DFT results

orthorhombic Mg2SnCdO4 (Imm2, orthorhombic) | GGA-PBEsol | density 4.458 g/cm³ | mean distance to the nearest neighbour 2.042 Å | lattice constant a 5.587 Å | lattice constant b 5.667 Å | lattice constant c 8.088 Å | mean distance from the Mg site to its 4 nearest neighbours 2.004 Å
orthorhombic C3Si5 (Amm2, orthorhombic) | GGA-PBEsol | density 2.996 g/cm³ | mean distance to the nearest neighbour 1.827 Å | lattice constant a 2.828 Å | lattice constant b 7.002 Å | lattice constant c 9.878 Å | mean distance from the C site to its 4 nearest neighbours 1.833 Å
trigonal MoHgNSb (P3m1, trigonal) | GGA-PBE | density 6.105 g/cm³ | mean distance to the nearest neighbour 2.251 Å | lattice constant a 4.814 Å | lattice constant c 5.860 Å | mean distance from the Mo site to its first shell of neighbours 1.654 Å
cubic Zr2LaNaO6 (Fm-3m, cubic) | GGA-PBE | density 5.157 g/cm³ | mean distance from the Zr site to its 6 nearest neighbours 2.069 Å
tetragonal AlCu2Ru2 (I4/mmm, tetragonal) | GGA-PBE | density 9.041 g/cm³ | mean distance to the nearest neighbour 2.537 Å | lattice constant a 2.995 Å | lattice constant c 14.59 Å | mean distance from the Ru site to its 8 nearest neighbours 2.592 Å
rock-salt germanium(II) sulfide | GGA-PBE | density 4.338 g/cm³ | mean distance to the nearest neighbour 2.716 Å | lattice constant a 5.432 Å | mean distance from the S site to its 6 nearest neighbours 2.716 Å [observed: GeS (amorphous): density = 3.31 g/cm³ (freshly precipitated powder)]
In2B3Al3N8 (Pm) | GGA-PBE | density 4.721 g/cm³ | mean distance to the nearest neighbour 1.707 Å | lattice constant a 5.257 Å | lattice constant b 3.053 Å | lattice constant c 9.972 Å | β of the conventional cell 90.01 °
hexagonal AuY6Ca (P-6m2, hexagonal) | GGA-PBE | density 5.292 g/cm³ | mean distance to the nearest neighbour 3.430 Å | lattice constant a 7.087 Å | lattice constant c 5.559 Å | mean distance from the Au site to its 12 nearest neighbours 3.481 Å
FePtCo6 (P4/mmm) | GGA-PBEsol | density 11.14 g/cm³ | mean distance to the nearest neighbour 2.486 Å | lattice constant a 3.561 Å | lattice constant c 7.108 Å | mean distance from the Co site to its 12 nearest neighbours 2.516 Å
rhombohedral SnCuTeSe (R3m, rhombohedral) | GGA-PBE | density 6.851 g/cm³ | mean distance to the nearest neighbour 2.780 Å | lattice constant a 4.067 Å | lattice constant c 19.73 Å | mean distance from the Cu site to its 6 nearest neighbours 2.742 Å
orthorhombic ordered In0.5Al2.5NAs2 (Pmm2, orthorhombic) | GGA-PBEsol | density 4.290 g/cm³ | mean distance to the nearest neighbour 2.235 Å | lattice constant a 3.742 Å | lattice constant b 3.839 Å | lattice constant c 15.56 Å | mean distance from the N site to its 4 nearest neighbours 2.087 Å
tetragonal SnZnO2 (P4/nmm, tetragonal) | rev-vdW-DF2 | density 5.250 g/cm³ | mean distance to the nearest neighbour 2.141 Å | lattice constant a 3.942 Å | mean distance from the Zn site to its 4 nearest neighbours 2.012 Å
cubic W3Ta (Pm-3n, cubic) | GGA-PBEsol | density 18.47 g/cm³ | mean distance to the nearest neighbour 2.619 Å | lattice constant a 5.088 Å | mean distance from the W site to its 14 nearest neighbours 2.956 Å
tetragonal TiSnPb2O6 (P4mm, tetragonal) | GGA-PBEsol | density 8.540 g/cm³ | mean distance to the nearest neighbour 2.047 Å | lattice constant a 5.615 Å | lattice constant c 4.175 Å | shortest distance from Pb to another atom 2.536 Å
monoclinic Al6NbMo (C2/m, monoclinic) | LDA | density 4.882 g/cm³ | mean distance to the nearest neighbour 2.655 Å | lattice constant a 9.181 Å | lattice constant b 3.811 Å | lattice constant c 7.466 Å | β of the conventional cell 114.0 °
In2AlAs3 (P3m1) | GGA-PBEsol | density 5.053 g/cm³ | mean distance to the nearest neighbour 2.542 Å | lattice constant a 4.208 Å | lattice constant c 10.31 Å | mean distance from the As site to its first shell of neighbours 2.570 Å
KCo2Se2 (I4/mmm) | GGA-PBEsol | density 5.534 g/cm³ | mean distance to the nearest neighbour 2.514 Å | lattice constant a 3.810 Å | lattice constant c 13.02 Å | mean distance from the Co site to its 4 nearest neighbours 2.312 Å [observed: a = 3.841, c = 13.802 Å (synchrotron powder diffraction)]
Sn5Si3 (P3m1) | GGA-PBEsol | density 4.902 g/cm³ | mean distance to the nearest neighbour 2.600 Å | lattice constant a 4.301 Å | lattice constant c 14.33 Å | mean distance from the Sn site to its 4 nearest neighbours 2.710 Å
cubic perovskite lanthanum aluminium oxide | GGA-PBEsol | density 6.599 g/cm³ | mean distance to the nearest neighbour 2.044 Å | lattice constant a 3.776 Å | mean distance from the Al site to its 6 nearest neighbours 1.888 Å [observed: a = 3.816 Å (diffraction); LaAlO3 (pseudocubic perovskite, R-3c): density = 6.51 g/cm³ (single crystal, 298 K)]
orthorhombic GaZr (Pnma, orthorhombic) | GGA-PBEsol | density 7.092 g/cm³ | mean distance to the nearest neighbour 2.662 Å | lattice constant a 7.305 Å | lattice constant b 3.792 Å | lattice constant c 5.442 Å | mean distance from the Ga site to its 9 nearest neighbours 2.784 Å
D03 triiron aluminide | GGA-PBE | density 6.826 g/cm³ | mean distance to the nearest neighbour 2.486 Å | lattice constant a 5.742 Å | mean distance from the Fe site to its 8 nearest neighbours 2.486 Å [observed: density = 6.7 g/cm³, a = 5.78 Å (DO3, quoted for 25-35 at.% Al)]
cubic NiMoWTa (F-43m, cubic) | GGA-PBE | density 14.08 g/cm³ | mean distance to the nearest neighbour 2.710 Å | lattice constant a 6.258 Å | mean distance from the Ta site to its 8 nearest neighbours 2.710 Å
orthorhombic Ga2Sc2YN5 (Immm, orthorhombic) | GGA-PBEsol | density 5.700 g/cm³ | mean distance to the nearest neighbour 2.173 Å | lattice constant a 3.153 Å | lattice constant b 4.566 Å | lattice constant c 15.71 Å | mean distance from the Ga site to its 6 nearest neighbours 2.231 Å
CuAlTi2O6 (P4/mmm) | GGA-PBE | density 4.218 g/cm³ | mean distance to the nearest neighbour 2.037 Å | lattice constant a 3.833 Å | lattice constant c 7.564 Å | mean distance from the Cu site to its 20 nearest neighbours 3.065 Å